ZrPdNiSi2 (#119); SevenNet-0 (machine-learned potential); shear modulus (Hill average) 44.58 GPa; Young's modulus (Hill average) 123.4 GPa; elastic constant C11 204.3 GPa; elastic constant C12 155.3 GPa; elastic constant C13 157.7 GPa; elastic constant C33 257.8 GPa
GeSi8C (#160), +1.5% biaxial strain parallel to (10-10); GFN1-xTB (tight binding); volume 20.3 Å³ per atom
CoNi3Mn2 (#10), constrained to the CoNi3Al2 lattice; HISS (remark: doubtful: it relaxed to a cell whose proportions differ from the given one's by over 8%); net moment 2.17 μB per atom
BaSrPdPtH8 (#8); LAK; hole mass (harmonic mean over directions) 1.526 m_e
ordered In0.5Ga0.5N (#156), under uniaxial strain of -3% in the [0001] direction, other dimensions fixed; HSE06; calculated band gap 1.69 eV [experimental value: In0.5Ga0.5N (alloy, wurtzite, P63mc): band gap 1.75 eV (film, 295 K, optical absorption)]
BaTiWO6 (#149); HSE06; calculated band gap 4.59 eV
magnesium metasilicate post-perovskite (#63), [010] axis strained uniaxially by +2%; GGA-PBEsol; energy relative to the unstrained cell 3.615 meV/atom; uniaxial stress, positive in tension 7.511 GPa
ordered AgInTe0.5Se1.5 (#5); PET-OMAD-S+D3(BJ) (machine-learned potential); lowest optical phonon at the zone centre (negative if imaginary) 16.17 cm⁻¹